HSEsol predicts that a bismuth substitutional on selenium (site 1 of 4) in WMoS$_{2}$Se$_{2}$ [P3m1] (sublattice concentration 1/12) (remark: doubtful: the moment doesn't fit the electron count, so bands are partly filled on this k-mesh) has a calculated largest E$_{g}$ near the Fermi energy of 0.534 eV, a calculated energy separation between the highest filled and lowest empty states of 0.000 eV, a total spin moment per cell of 0.504 μB and a max. atomic spin moment m$_{s}$ of 0.097 μB. Experimentally, WMoS2Se2 (alloy, P63/mmc) has an optical gap of 1.74 eV (nanostructure, UV-Vis absorbance).
HSEsol gives neutral interstitial hafnium in Hf$_{3}$ZrO$_{8}$ [Amm2] (simulation box of 24 atoms) a calculated largest E$_{g}$ near the Fermi energy of 3.217 eV and a calculated energy separation between the highest filled and lowest empty states of 1.407 eV.
PBE0@PBE predicts that WMoSSe3 [Cm] has a calculated largest E$_{g}$ near the Fermi energy of 1.946 eV and a calculated energy separation between the highest filled and lowest empty states of 1.946 eV.
HSEsol gives zinc-blende AlP [F-43m] a calculated largest E$_{g}$ near the Fermi energy of 2.235 eV and a calculated energy separation between the highest filled and lowest empty states of 2.235 eV. As measured, it has a band gap of 2.41 eV (zincblende, 300 K, indirect).
GGA-PBE predicts that Ga2AlP2As [P3m1] has a calculated largest E$_{g}$ near the Fermi energy of 1.084 eV and a calculated energy separation between the highest filled and lowest empty states of 1.084 eV.
HSE gives a nitrogen substitutional on oxygen in ZnO (zinc oxide) (sublattice concentration 1/18) a calculated largest E$_{g}$ near the Fermi energy of 1.665 eV, a calculated energy separation between the highest filled and lowest empty states of 0.000 eV, a total spin moment per cell of 1 μB and a max. atomic spin moment m$_{s}$ of 0.449 μB. As measured, undoped ZnO (wurtzite, P63mc) has a band gap of 3.2 eV.
rev-vdW-DF2 predicts that a neutral nitrogen vacancy in BN (boron nitride) [Fmm2] (simulation box of 24 atoms) (remark: doubtful: the moment doesn't fit the electron count, so bands are partly filled on this k-mesh) has a calculated largest E$_{g}$ near the Fermi energy of 2.420 eV and a calculated energy separation between the highest filled and lowest empty states of 0.000 eV. Measurements on undoped BN (hexagonal (α-BN), P63/mmc) find a band gap of 6.0 eV (approximate).
GGA-PBEsol gives Ir substituting for Ru in TaRuSb [F-43m] (1 in 8) a calculated largest E$_{g}$ near the Fermi energy of 0.610 eV and a calculated energy separation between the highest filled and lowest empty states of 0.000 eV.
GGA-PBE gives a calcium substitutional on sodium in NaCrSe$_{2}$ [R-3m] (sublattice concentration 1/7) a calculated largest E$_{g}$ near the Fermi energy of 0.747 eV and a calculated energy separation between the highest filled and lowest empty states of 0.000 eV.
PBEsol0 gives KNa$_{2}$AsO$_{4}$ [I-42m] a calculated largest E$_{g}$ near the Fermi energy of 6.189 eV and a calculated energy separation between the highest filled and lowest empty states of 6.189 eV.
HSE06@PBE predicts that a neutral selenium vacancy (next to 4 Cd) in Cd$_{3}$ZnS$_{2}$Se$_{2}$ [P3m1] (simulation box of 32 atoms) has a calculated largest E$_{g}$ near the Fermi energy of 1.738 eV and a calculated energy separation between the highest filled and lowest empty states of 1.738 eV.
r2SCAN+D3(BJ)-ATM gives a neutral Sc vacancy in ScIn2GaO6 [R3] (40-atom cell) a calculated largest E$_{g}$ near the Fermi energy of 1.995 eV and a calculated energy separation between the highest filled and lowest empty states of 0.420 eV.
GGA-PBEsol predicts that Ga substituting for Si (site 2 of 2) in coesite (SiO2) [C2/c] (1 in 8) has a calculated largest E$_{g}$ near the Fermi energy of 5.052 eV and a calculated energy separation between the highest filled and lowest empty states of 0.000 eV. Experimentally, undoped SiO2 (amorphous, fused silica) has a band gap of 9.0 eV (298 K).
PBE0@PBE predicts that CsSbP$_{2}$O$_{8}$ [P-3] has a calculated largest E$_{g}$ near the Fermi energy of 6.107 eV and a calculated energy separation between the highest filled and lowest empty states of 6.107 eV.
r2SCAN0 gives Al2S3 [R-3c] a calculated largest E$_{g}$ near the Fermi energy of 4.436 eV and a calculated energy separation between the highest filled and lowest empty states of 4.436 eV. When Al2S3 (wurtzite) is measured, the band gap is 4.1 eV (298 K).
GGA-PBEsol gives TiSn3S7Se [Cm] a calculated largest E$_{g}$ near the Fermi energy of 0.246 eV and a calculated energy separation between the highest filled and lowest empty states of 0.246 eV.
GGA-PBE gives a neutral tellurium vacancy (site 2 of 3) in a sheet of Sb$_{4}$SeTe$_{5}$ (simulation box of 20 atoms) a calculated largest E$_{g}$ near the Fermi energy of 0.319 eV and a calculated energy separation between the highest filled and lowest empty states of 0.264 eV.
HSE06@PBE predicts that calcite-type indium borate has a calculated largest E$_{g}$ near the Fermi energy of 4.625 eV and a calculated energy separation between the highest filled and lowest empty states of 4.625 eV. When it is measured, the band gap is 5.3 eV (calcite type, powder).
GFN1-xTB (tight binding) gives W2MoS6 [P1] a calculated largest E$_{g}$ near the Fermi energy of 1.545 eV and a calculated energy separation between the highest filled and lowest empty states of 1.545 eV.
PW91 predicts that Cu$_{2}$InGaO$_{4}$ [P-3m1] has a calculated largest E$_{g}$ near the Fermi energy of 0.363 eV and a calculated energy separation between the highest filled and lowest empty states of 0.363 eV.
r²SCAN predicts that a tin substitutional on indium (site 2 of 2) in InAl$_{2}$P$_{3}$ [Cm] (sublattice concentration 1/6) has a calculated largest E$_{g}$ near the Fermi energy of 1.526 eV and a calculated energy separation between the highest filled and lowest empty states of 0.000 eV.
HSE06@PBE gives a neutral tellurium vacancy (next to 2 Cd and 2 Mg) in Mg$_{2}$CdHgTe$_{4}$ [P1] (simulation box of 32 atoms) a calculated largest E$_{g}$ near the Fermi energy of 2.038 eV and a calculated energy separation between the highest filled and lowest empty states of 2.038 eV.
GGA-PBEsol gives a chlorine substitutional on tellurium in Cd$_{3}$HgTe$_{4}$ [P-43m] (sublattice concentration 1/16) a calculated largest E$_{g}$ near the Fermi energy of 0.236 eV and a calculated energy separation between the highest filled and lowest empty states of 0.000 eV. When Cd0.75Hg0.25Te (alloy, F-43m) is measured, the optical gap is 1.15 eV (film, electrodeposited as x = 0.72, annealed at 300 C with Hg loss, optical absorption).
GGA-PBE predicts that a neutral In-on-Al antisite (site 2 of 2) in ScInAl2O6 [R3] (40-atom cell) has a calculated largest E$_{g}$ near the Fermi energy of 3.512 eV and a calculated energy separation between the highest filled and lowest empty states of 3.512 eV.